DFT results

At the PBE level, monoclinic ordered Hf₀.₂₅Zr₀.₂₅Ti₀.₅O₂ (P2, no. 3) shows a formation energy of -3.3 eV/atom.
At the PBE level, rhombohedral Au₂Li₇N₃ (R3̄m, no. 166) shows a formation energy of -0.3 eV/atom.
At the PBEsol level, Ta2MoReS4Te4 (Pm) (remark: doubtful: it includes the strain energy of another functional's geometry) shows a formation energy of -0.6 eV/atom.
At the r2SCAN+D3(BJ) level, Al3P2As (I-4m2) (remark: doubtful: it includes the strain energy of another functional's geometry) shows a formation energy of -0.7 eV/atom.
At the PBEsol level, trigonal AlN₂Y (P3m1, no. 156) shows a formation energy of -1.3 eV/atom.
At the RPBE level, Pb2SnSe3 (P-3m1) (remark: doubtful: it includes the strain energy of another functional's geometry) shows a formation energy of -0.5 eV/atom.
According to PBEsol, tetragonal ordered Mg₀.₂₅Cd₀.₅Zn₀.₂₅Te (I4̄, no. 82) has a formation energy of -0.5 eV/atom.
At the PET-OMat-S (machine-learned potential) level, TiTaSi2 (R-3m) shows a formation energy of -0.3 eV/atom.
At the SevenNet-0 (machine-learned potential) level, Al2SiO5 (Pnnm) shows a formation energy of -3.0 eV/atom. In the lab, it shows a formation enthalpy of -2592 kJ/mol, or -3.358 eV/atom (298 K, NIST-JANAF thermochemical tables).
At the PBE level, a sheet of rhombohedral ordered InSe₀.₅S₀.₅ (R3m, no. 160) (1 layer) (remark: doubtful: it includes the strain energy of another functional's geometry) shows a formation energy of -0.5 eV/atom.
At the PBEsol level, monoclinic Al₅Ga (C2/m, no. 12) shows a formation energy of 0.0 eV/atom.
At the LDA level, monoclinic ordered RuGe₀.₅Si₀.₅ (P2₁, no. 4) (remark: doubtful: it includes the strain energy of another functional's geometry) shows a formation energy of -0.5 eV/atom.
According to PBEsol, trigonal InN₂Y (P3m1, no. 156) has a formation energy of -0.8 eV/atom.
At the PBE level, monoclinic C₅HfMo₂Ta₂ (C2/m, no. 12) shows a formation energy of -0.5 eV/atom.
At the PBE+D3 level, α-O₂Te (remark: doubtful: it includes the strain energy of another functional's geometry) shows a formation energy of -1.1 eV/atom. Experiment gives it a formation enthalpy of -77.1 kcal/mol (298 K).
At the PBE level, C14 CaMg₂ shows a formation energy of -0.1 eV/atom. In the lab, it shows a formation enthalpy of -39.42 kJ/mol (acid solution calorimetry).
According to PBE+D3(BJ), a sheet of monoclinic MoReS₄ (Cm, no. 8) (1 layer) has a formation energy of -0.6 eV/atom.
At the PET-OMat-S (machine-learned potential) level, monoclinic CdHf₄Pt (C2/m, no. 12) shows a formation energy of -0.4 eV/atom.
According to PBEsol, ZrTiN2 (P-6m2) has a formation energy of -1.8 eV/atom.
At the LDA level, AlGa2Nb3N8 (Pm) (remark: doubtful: it includes the strain energy of another functional's geometry) shows a formation energy of -1.0 eV/atom.
At the LDA level, orthorhombic CdPbS₂ (Pmn2₁, no. 31) (remark: doubtful: it includes the strain energy of another functional's geometry) shows a formation energy of -0.5 eV/atom.
According to PBE, Hf8C5 (R-3m) has a formation energy of -0.8 eV/atom.
According to PET-OMat-S+D3(BJ) (machine-learned potential), cubic ordered K₂Se₀.₂₅S₀.₇₅ (Pm3̄m, no. 221) has a formation energy of -1.2 eV/atom.
At the MACE-MPA-0 (machine-learned potential) level, cubic HfOS (P2₁3, no. 198) shows a formation energy of -2.7 eV/atom.
At the PBEsol level, tetragonal ordered In₀.₇₅Ga₀.₂₅Te (I4̄2m, no. 121) shows a formation energy of -0.3 eV/atom.
According to PBEsol, tetragonal FeLa₄Mn₃Si₄ (I4̄2m, no. 121) has a formation energy of -0.5 eV/atom.
At the PBE+D3(BJ) level, monoclinic Hf₂Se₅TeZr (Cm, no. 8) shows a formation energy of -1.2 eV/atom.
At the LAK level, sulvanite Cu₃S₄V (P4̄3m, no. 215) shows a formation energy of -0.8 eV/atom.
According to PBEsol, tetragonal BCo₂ (I4/mcm, no. 140) has a formation energy of -0.3 eV/atom.
According to PBEsol, monoclinic As₄Hf₅Mn (C2/m, no. 12) has a formation energy of -0.9 eV/atom.
According to PBE+D3(BJ), 2H-AsGa (remark: doubtful: it includes the strain energy of another functional's geometry) has a formation energy of -0.3 eV/atom. As measured, AsGa (cubic, F-43m) has a formation enthalpy of -72 kJ/mol.
According to PBEsol, a sheet of Ta4Se5S3 has a formation energy of -0.9 eV/atom.